First-principles data

GeBi4Se7 [P-3m1]
functional: rev-vdW-DF2
remark: doubtful: the gap is so narrow that the bands may be inverted
hole effective mass (harmonic mean over directions): 0.150 m_0

C15 NbCr2, +1% axial strain in the [110] direction
functional: PBEsol
electronic density of states near the Fermi level (within about 0.2 eV): 1.171 states/eV per atom
strain-induced change in total energy: 0.659 meV per atom
axial stress under uniaxial loading (tensile positive): 1.862 GPa

GaS [R-3m], +2.4% uniaxial strain along [11-20], other dimensions held
functional: HSE06+D3
⟨d_NN⟩: 2.332 Å
shortest S–neighbor distance in the first coordination shell: 2.332 Å
distance from S to its farthest first-shell neighbor: 2.348 Å

Ca2TeF2 [P-3m1], biaxially strained by -0.5% in the (11-20) plane
functional: PBEsol
average volume per atom: 20 Å3/atom

MgAs2O6 [P-31m]
functional: PBEsol+D3
incompressibility: 141 GPa

CsK4LiBi2 [P3m1]
functional: HSEsol
calculated E_g^dir: 0.469 eV

Hf2TaS5Te [P3m1]
functional: rVV10
average volume per atom: 23 Å3/atom

Ag2InBiI6 [R3]
functional: PBEsol
θ_D from elastic constants: 88.42 K

RaSr2Pb6As6 [P-31m]
functional: PBEsol
remark: without LO-TO splitting
highest optical phonon frequency at Γ: 151 1/cm

AlAu3O6 [C2/m], -1% uniaxial strain along [010]
functional: PBEsol
remark: doubtful: two programs disagree under PBEsol
average volume per atom: 12 Å3/atom

CuS2C2O6F6 [P-1], -1% axial strain in the [010] direction
functional: LDA+U
largest atomic spin magnetic moment: 0.713 μB

C6H8N8O8 [C2/m]
functional: PET-OMAD-S+D3(BJ) (machine-learned potential)
average volume per atom: 9 Å3/atom
experimental value: volume = 9.69 Å³/atom (294 K, diffraction)